crystal & space group & system & functional & result & observed \\
\hline
K5AgS3 & P-62m & +1% biaxial strain in the (0001) plane & DFT-PBE & cell length a 8.663 angstrom; lattice parameter c 4.735 angstrom; calculated density 2.156 g cm⁻³; average distance from each atom to its closest neighbor 2.913 angstrom; shortest S nearest-neighbour distance 2.538 angstrom; longest center-to-vertex distance in the S coordination polyhedron 2.538 angstrom & - \\
delta3-MoN & - & -1% biaxial strain in the (0001) plane & DFT-PBE & cell length a 5.696 angstrom; lattice parameter c 5.694 angstrom; calculated density 9.131 g cm⁻³; average distance from each atom to its closest neighbor 2.144 angstrom; shortest Mo nearest-neighbour distance 2.127 angstrom; longest center-to-vertex distance in the Mo coordination polyhedron 2.223 angstrom & unstrained MoN (hexagonal delta, P63mc): a = 5.742, c = 5.619 Å (powder XRD); unstrained MoN (hexagonal): density 9.18 g/cm³ (theoretical (full) density) \\
MoSSe & P-6m2 & +3% uniaxial strain along [11-20] & rev-vdW-DF2 & cell length a 3.239 angstrom; lattice parameter c 12.61 angstrom; calculated density 5.893 g cm⁻³; average distance from each atom to its closest neighbor 2.467 angstrom; shortest S nearest-neighbour distance 2.416 angstrom; longest center-to-vertex distance in the S coordination polyhedron 2.443 angstrom & - \\
NaLaTi2O6 & I-42m & +2.4% biaxial strain in the (001) plane & DFT-PBEsol & cell length a 5.535 angstrom; lattice parameter c 7.678 angstrom; calculated density 4.993 g cm⁻³; average distance from each atom to its closest neighbor 2.065 angstrom; shortest La nearest-neighbour distance 2.484 angstrom; longest center-to-vertex distance in the La coordination polyhedron 2.767 angstrom & - \\
Ru2CoIrSi8 & R3m & at 6 GPa & DFT-PBEsol & cell length a 3.747 angstrom; lattice parameter c 41.07 angstrom; calculated density 6.764 g cm⁻³; average distance from each atom to its closest neighbor 2.351 angstrom; shortest Co nearest-neighbour distance 2.223 angstrom; longest center-to-vertex distance in the Co coordination polyhedron 2.313 angstrom & - \\
Al8P7As & R3m & - & DFT-PBE & cell length a 3.912 angstrom; lattice parameter c 76.69 angstrom; calculated density 2.487 g cm⁻³; average distance from each atom to its closest neighbor 2.388 angstrom & - \\
C & R-3m & +0.8% biaxial strain in the (0001) plane & rev-vdW-DF2 & cell length a 2.485 angstrom; lattice parameter c 20.59 angstrom; calculated density 2.174 g cm⁻³; average distance from each atom to its closest neighbor 1.435 angstrom; shortest C nearest-neighbour distance 1.435 angstrom; longest center-to-vertex distance in the C coordination polyhedron 1.435 angstrom & unstrained C (graphite, P63/mmc): density 2.25 g/cm³ (fibre) \\
FeB-type HfSi & Pnma & +0.5% biaxial strain in the (001) plane & DFT-PBEsol & cell length a 6.872 angstrom; lattice parameter b 3.785 angstrom; lattice parameter c 5.198 angstrom; calculated density 10.15 g cm⁻³; average distance from each atom to its closest neighbor 2.576 angstrom; shortest Si nearest-neighbour distance 2.463 angstrom & HfSi (Pnma): a = 6.889, b = 3.772, c = 5.223 Å (diffraction, on the paper's own axes); unstrained HfSi (FeB type, Pnma): density 10.27 g/cm³ \\
Ag2H2PCl & Amm2 & at 12 GPa & PBE+D3(BJ) & cell length a 3.398 angstrom; lattice parameter b 4.051 angstrom; lattice parameter c 10.63 angstrom; calculated density 6.451 g cm⁻³; average distance from each atom to its closest neighbor 1.882 angstrom; shortest Ag nearest-neighbour distance 2.040 angstrom & - \\
ZnRh2O4 spinel & - & - & DFT-PBE & cell length a 8.617 angstrom; calculated density 6.959 g cm⁻³; average distance from each atom to its closest neighbor 2.039 angstrom; shortest Rh nearest-neighbour distance 2.064 angstrom; longest center-to-vertex distance in the Rh coordination polyhedron 2.064 angstrom & a = 8.506 Å (powder, experimental value quoted from earlier work) \\
AuTe2I & Pmma & - & DFT-PBEsol & cell length a 12.38 angstrom; lattice parameter b 4.074 angstrom; lattice parameter c 4.736 angstrom; calculated density 8.048 g cm⁻³; average distance from each atom to its closest neighbor 2.848 angstrom & a = 12.579, b = 4.056, c = 4.741 Å (diffraction, on the paper's own axes) \\
skutterudite RhSb3 & - & - & DFT-PBE & cell length a 9.375 angstrom; calculated density 7.549 g cm⁻³; average distance from each atom to its closest neighbor 2.645 angstrom & a = 9.232 Å (CoAs3 type), density 7.9 g/cm³ (skutterudite, 298 K, X-ray density) \\